Simulation summary

Within hybrid DFT (HSE06), orthorhombic CdZnSe2 (space group Pmc21) is found to have a calculated E_gap of 1.83 eV. In experiments on CdZnSe2 (alloy, F-43m), the band gap is 2.1 eV (experimental value quoted from Adachi's 2009 compilation).